{"compound": "β-cristobalite SiO2", "space_group": "I-42d", "method": "r2SCAN", "lattice constant a [Å]": 4.963, "lattice constant c [Å]": 7.325, "density [g/cm³]": 2.212, "mean distance to the nearest neighbour [Å]": 1.613, "shortest distance from O to its first shell of neighbours [Å]": 1.613, "longest distance from O to its first shell of neighbours [Å]": 1.613, "experiment": "a = 5.07, c = 7.17 Å (β-cristobalite); SiO2 (amorphous, fused quartz glass): density 2.2 g/cm³ (293 K)"}
{"compound": "ordered Ge0.75Si0.25", "space_group": "Pmma, orthorhombic", "system": "-3% biaxial strain in the (010) plane", "method": "r2SCAN", "lattice constant a [Å]": 3.851, "lattice constant b [Å]": 4.030, "lattice constant c [Å]": 10.85, "density [g/cm³]": 4.851, "mean distance to the nearest neighbour [Å]": 2.374, "shortest distance from Si to its first shell of neighbours [Å]": 2.357}
{"compound": "MgZn3O4", "space_group": "P3m1", "system": "+1.5% uniaxial strain along [0001]", "method": "r2SCAN", "lattice constant a [Å]": 3.234, "lattice constant c [Å]": 10.52, "density [g/cm³]": 4.955, "mean distance to the nearest neighbour [Å]": 1.975, "shortest distance from Mg to its first shell of neighbours [Å]": 1.962, "longest distance from Mg to its first shell of neighbours [Å]": 1.984}
{"compound": "ordered Cd0.25Zn0.75Se", "space_group": "R3m, rhombohedral", "system": "-2.4% biaxial strain in the (11-20) plane", "method": "HSE06", "lattice constant a [Å]": 4.049, "lattice constant c [Å]": 39.49, "density [g/cm³]": 5.430, "mean distance to the nearest neighbour [Å]": 2.456, "shortest distance from Cd to its first shell of neighbours [Å]": 2.580, "longest distance from Cd to its first shell of neighbours [Å]": 2.610}
{"compound": "BiPO4", "space_group": "Cmcm", "system": "at 6 GPa", "method": "r2SCAN", "lattice constant a [Å]": 6.883, "lattice constant b [Å]": 6.258, "lattice constant c [Å]": 7.047, "density [g/cm³]": 6.652, "mean distance to the nearest neighbour [Å]": 1.670, "shortest distance from O to its first shell of neighbours [Å]": 1.531, "experiment": "BiPO4 (P21/m) at ambient pressure: density 6.323 g/cm³"}
{"compound": "SrMn2C2", "space_group": "I4/mmm", "method": "r2SCAN", "lattice constant a [Å]": 3.477, "lattice constant c [Å]": 11.12, "density [g/cm³]": 5.471, "mean distance to the nearest neighbour [Å]": 2.201}
{"compound": "Hf2TiPt9", "space_group": "P-3m1, trigonal", "system": "-2.25% biaxial strain in the (0001) plane", "method": "r2SCAN", "lattice constant a [Å]": 5.504, "lattice constant c [Å]": 7.001, "density [g/cm³]": 19.54, "mean distance to the nearest neighbour [Å]": 2.743, "shortest distance from Hf to its first shell of neighbours [Å]": 2.752, "longest distance from Hf to its first shell of neighbours [Å]": 2.837}
{"compound": "Al2BAs3", "space_group": "Imm2, orthorhombic", "method": "PBEsol", "lattice constant a [Å]": 3.751, "lattice constant b [Å]": 11.40, "lattice constant c [Å]": 5.459, "density [g/cm³]": 4.118, "mean distance to the nearest neighbour [Å]": 2.212, "shortest distance from Al to its first shell of neighbours [Å]": 2.422}
{"compound": "Ga2AlBP4", "space_group": "R3m, rhombohedral", "method": "r2SCAN", "lattice constant a [Å]": 3.709, "lattice constant c [Å]": 36.65, "density [g/cm³]": 3.435, "mean distance to the nearest neighbour [Å]": 2.212, "shortest distance from Ga to its first shell of neighbours [Å]": 2.307, "longest distance from Ga to its first shell of neighbours [Å]": 2.351}
{"compound": "Nb2W3Mo4", "space_group": "P-3m1", "system": "+1% biaxial strain in the (0001) plane", "method": "r2SCAN", "lattice constant a [Å]": 4.536, "lattice constant c [Å]": 8.250, "density [g/cm³]": 12.66, "mean distance to the nearest neighbour [Å]": 2.722, "shortest distance from W to its first shell of neighbours [Å]": 2.712, "longest distance from W to its first shell of neighbours [Å]": 3.197}
{"compound": "ordered In0.75Ga0.25P0.75As0.25", "space_group": "Pm, monoclinic", "system": "at 4 GPa", "method": "HSE06", "lattice constant a [Å]": 5.755, "lattice constant b [Å]": 4.048, "lattice constant c [Å]": 8.135, "density [g/cm³]": 5.100, "mean distance to the nearest neighbour [Å]": 2.437, "shortest distance from As to its first shell of neighbours [Å]": 2.422}
{"compound": "Pt3Ag", "space_group": "Cmmm, orthorhombic", "method": "r2SCAN", "lattice constant a [Å]": 5.597, "lattice constant b [Å]": 8.068, "lattice constant c [Å]": 2.765, "density [g/cm³]": 18.44, "mean distance to the nearest neighbour [Å]": 2.765, "mean distance from Pt to its 12 nearest neighbours [Å]": 2.805}
{"compound": "L12 VIr3", "system": "at 6 GPa", "method": "r2SCAN", "lattice constant a [Å]": 3.788, "density [g/cm³]": 19.17, "mean distance to the nearest neighbour [Å]": 2.679, "shortest distance from Ir to its first shell of neighbours [Å]": 2.679, "longest distance from Ir to its first shell of neighbours [Å]": 2.679, "change in volume [%]": -1.647, "experiment": "VIr3 (Pm-3m) at ambient pressure: a = 3.81 Å (diffraction)"}
{"compound": "TaMo5", "space_group": "P2/m, monoclinic", "system": "-1% uniaxial strain along [100]", "method": "r2SCAN", "lattice constant a [Å]": 4.438, "lattice constant b [Å]": 4.510, "lattice constant c [Å]": 5.263, "density [g/cm³]": 11.49, "mean distance to the nearest neighbour [Å]": 2.719, "shortest distance from Ta to its first shell of neighbours [Å]": 2.743}
{"compound": "ordered Sn0.2Ge0.8S0.2Se0.8", "space_group": "R3m, rhombohedral", "system": "-2% uniaxial strain along [0001]", "method": "r2SCAN", "lattice constant a [Å]": 3.951, "lattice constant c [Å]": 53.01, "density [g/cm³]": 5.263, "mean distance to the nearest neighbour [Å]": 2.648, "shortest distance from Se to its first shell of neighbours [Å]": 2.639, "longest distance from Se to its first shell of neighbours [Å]": 3.136}
{"compound": "IrSnTe4", "space_group": "C2/m, monoclinic", "system": "+3% uniaxial strain along [001]", "method": "r2SCAN", "lattice constant a [Å]": 13.24, "lattice constant b [Å]": 4.061, "lattice constant c [Å]": 7.453, "density [g/cm³]": 7.867, "mean distance to the nearest neighbour [Å]": 2.735, "shortest distance from Sn to its first shell of neighbours [Å]": 2.983}